With r²SCAN+D3(BJ)-ATM, we obtain for the (11-20) surface of LuThAl6 (space group P-6m2) (12.6 Å film) a density of states within about 0.2 eV of the Fermi level of 0.438 states/eV per atom.
Calculations on a film with its surfaces parallel to the (001) planes of MgO (magnesium monoxide) (about 10 Å thick, with Ge for the outermost Mg) with WC yield an ionization potential of 5.01 eV.
With GGA-PBEsol, we obtain for a W-on-Ti substitution in Si4 Ti1 Zr1 (space group F222, No. 22) (25% W) a density of states within about 0.4 eV of the Fermi level of 0.279 states/eV per atom.
With GGA-PBEsol, we obtain for the (100) surface of LaTaO<sub>4</sub> (lanthanum orthotantalate) (space group I-4m2, No. 119) (4.0 Å film) a mean distance to the nearest neighbour of 1.967 Å, a distance between the film's outermost nuclei of 2.880 Å and a shortest distance between two atoms of 1.819 Å.
Calculations on the (010) surface of In3Ga2P3As2 (space group Imm2) (8.2 Å film) with GGA-PBEsol yield an ionization potential of 4.92 eV.
Calculations on As1 In4 P2 Sb1 (space group P-42m, No. 111) with DFT-LDA yield a highest zone-centre vibration of the computed cell of 301.7 cm⁻¹ and an energy of mixing from In4AsP3 and In4Sb3As in the P-43m structure of 26.45 meV/atom.
With HSE06@PBE, we obtain for the (100) surface of C1 Nb2 O2 Se1 (space group P2<sub>1</sub>, No. 4) (10.9 Å film) a theoretical band gap of 1.57 eV.
With PET-OMat-S (machine-learned potential), we obtain for neutral antisite Ti on the Ni sublattice in Co1 Ni1 Si6 Ti1 (space group P3m1, No. 156) (36-atom cell, from the pure elements) a formation energy of 2.27 eV.
Calculations on Bi1 Sb1 Te3 (space group Cm, No. 8) with PET-OMAD-S+D3(BJ) (machine-learned potential) yield a volume of 30.6 Å³ per atom.
With PET-MAD-S 1.6 (machine-learned potential), we obtain for Al1 Ga1 P2 (space group P3m1, No. 156) a volume of 20.4 Å³ per atom.
Calculations on the (11-20) surface of In2 P1 Sb1 (space group R-3m, No. 166) (6.0 Å film) with MACE-MPA-0 (machine-learned potential) yield a surface energy of 0.35 J/m².
With GGA-PBE, we obtain for the (100) surface of Au1 In2 (space group P4/nmm, No. 129) (3.5 Å film) a density of states within about 0.2 eV of the Fermi level of 0.408 states/eV per atom.
In experiments on bulk Ru (hexagonal, P63/mmc), the band gap is 0 eV (a metal, no gap). With GGA-PBE, we obtain for the (111) surface of fcc elemental ruthenium (10.9 Å film) a theoretical band gap of 0.00 eV.
With GGA-PBEsol, we obtain for the (10-10) surface of Mo2 W1 (space group P-3m1, No. 164) (7.7 Å film) a surface energy of 3.45 J/m².
With GGA-PBE, we obtain for a film with its surfaces parallel to the (100) planes of Al2 Cd1 (about 7 Å thick ({110} on the underlying cubic axes), with Mg for the outermost Cd) a density of states within about 0.2 eV of the Fermi level of 0.421 states/eV per atom.
With optB88-vdW, we obtain for a 2D form of Bi1 Ge2 Sb3 Te8 (space group Cm, No. 8) (1 layer) (remark: doubtful: it includes the strain energy of another functional's geometry) a formation energy of -0.07 eV per atom.
With GGA-PBE, we obtain for the (10-10) surface of wurtzite boron monophosphide (13.9 Å film) a mean distance to the nearest neighbour of 1.929 Å, a distance between the film's outermost nuclei of 12.02 Å and a shortest distance between two atoms of 1.830 Å.
With GGA-PBE, we obtain for C2 Si1 W1 (space group P3m1, No. 156) a density of states within about 0.4 eV of the Fermi level of 0.294 states/eV per atom.
Calculations on C2 Si1 Ta1 (space group P6<sub>3</sub>mc, No. 186) with GGA-PBE yield a lattice constant a of 3.214 Å, a lattice constant c of 11.13 Å, a density of 7.771 g/cm³, a mean distance to the nearest neighbour of 1.970 Å and a shortest distance between two atoms of 1.939 Å.
With GGA-PBEsol, we obtain for Cd2 Se1 Te2 Zn1 (space group Imm2, No. 44) a theoretical widest gap near the Fermi level of 0.510 eV and a theoretical gap between filled and empty levels of 0.510 eV.
With revPBE, we obtain for a film with its surfaces parallel to the (010) planes of As2 Cr1 Mn1 (about 12 Å thick (on the ordered crystal's own axes)) a theoretical band gap of 0.00 eV.
Calculations on I substituting for Se in Se (space group Pbam) (3.12% I) with GGA-PBEsol (remark: doubtful) yield a density of states within about 0.4 eV of the Fermi level of 0.434 states/eV per atom.
Calculations on a neutral Sb monovacancy (site 2 of 5) in Al3 Ga2 Sb5 (space group Cm, No. 8) (30-atom cell, from the pure elements) with DFT-LDA yield a formation energy of 3.28 eV.
In experiments on MgS (Fm-3m), the volume is 17.61 Å³/atom (diffraction). Calculations on MgS (space group F-43m) with GGA-PBE yield a volume of 23.1 Å³ per atom.
With GGA-PBE, we obtain for a film with its surfaces parallel to the (001) planes of Cu<sub>2</sub>Sb (dicopper antimonide) (about 12 Å thick, with Sn for the outermost Sb) a work function of 4.34 eV.
With GGA-PBE, we obtain for the (100) surface of D023 HfAl3 (space group I4/mmm) (6.0 Å film) a surface energy of 1.71 J/m².
With GGA-PBEsol, we obtain for the (110) surface of C2 Nb1 Ti1 (space group P4/mmm, No. 123) (4.4 Å film) a mean distance to the nearest neighbour of 2.119 Å, a distance between the film's outermost nuclei of 2.232 Å and a shortest distance between two atoms of 2.118 Å.
Calculations on a film with its surfaces parallel to the (110) planes of CdTe (cadmium(II) telluride) (about 14 Å thick, with Se for the outermost Te) with HSE06@PBE yield an ionization potential of 5.75 eV.
Experiment gives Mg1 O2 Zn1 (alloy, P63mc) a band gap of 4.5 eV (film). With HSE, we obtain for the (11-20) surface of Mg1 O2 Zn1 (space group P3m1, No. 156) (9.8 Å film) a theoretical smallest direct gap of 3.769 eV.
With revTPSS, we obtain for the (11-20) surface of Ba1 F4 Sr1 (space group R-3m, No. 166) (8.6 Å film) an electron affinity of 0.72 eV.
With SCAN, we obtain for a sheet of B6C3SeS2 a theoretical widest gap near the Fermi level of 1.559 eV and a theoretical gap between filled and empty levels of 1.559 eV.
In the lab, OsSi (P213) shows a band gap of 0.34 eV (cubic). With GGA-PBEsol, we obtain for FeSi-type osmium monosilicide a theoretical band gap of 0.51 eV.